Task: estimate the r2SCAN result for tetragonal Ir2 Mg1 Ta1 (I4/mmm).
Answer: volume 15.4 Å³/atom

Q: What does PET-OMat-S (machine-learned potential) give for Cd4Zn3Se7 (R3m)?
A: The volume is 27.2 Å³/atom.

Q: What does HSEsol+SOC give for Ba3Sc2ZrO9 (P-3m1)?
A: The volume is 14.3 Å³/atom.

Q: What does r2SCAN give for cubic Ba3 Mg1 Te4 (Pm3̄m)?
A: The volume is 40.7 Å³/atom.

Q: What does PBEsol give for cubic Ru2 W1 Zn1 (Fm3̄m) (P = 10 GPa)?
A: The volume is 13.4 Å³/atom.

In the lab, Bi2Te3 (R-3m) at ambient pressure shows a volume of 33.87 Å³/atom (diffraction).
Task: estimate the PET-OMAD-S+D3(BJ) (machine-learned potential) result for rhombohedral Bi₂Te₃ (P = 4.5 GPa).
Answer: volume 29.1 Å³/atom

Task: estimate the r²SCAN+SOC result for orthorhombic Ag1 Ga1 Zr1 (Amm2).
Answer: volume 18.3 Å³/atom

Q: What does PET-OMat-S (machine-learned potential) give for tetragonal Ca1 Cu1 Ge2 Ru1 (I4̄m2)?
A: The volume is 18.0 Å³/atom.

Task: estimate the r2SCAN result for Ba4Tl3InAs4 (Cm).
Answer: volume 34.1 Å³/atom

As measured, Bi1 O4 V1 (Pbcn) has a volume of 13.46 Å³/atom (diffraction).
Q: What does r2SCAN give for monoclinic Bi1 O4 V1 (C2)?
A: The volume is 15.4 Å³/atom.

Measurements on Li2O (Fm-3m) find a volume of 8.18 Å³/atom (diffraction).
Task: estimate the r²SCAN+D3(BJ)-ATM result for anticotunnite Li₂O.
Answer: volume 7.4 Å³/atom

Task: estimate the r2SCAN result for cubic Au1 Ga1 Zr1 (F4̄3m) (-0.75% uniaxial deformation along [001]).
Answer: volume 20.4 Å³/atom

Task: estimate the MS1 result for rhombohedral La1 Sb1 Te1 Y1 (R3m).
Answer: volume 31.9 Å³/atom

Q: What does PET-OMat-S (machine-learned potential) give for rhombohedral Al7 As6 N1 (R3m)?
A: The volume is 21.6 Å³/atom.

Q: What does r2SCAN give for orthorhombic Ag8 In1 Sn3 (Imm2)?
A: The volume is 19.5 Å³/atom.

Q: What does BEEF-vdW give for 2H-SnS₂ (biaxially strained by -1.6% in the (101̄0) plane)?
A: The volume is 24.8 Å³/atom.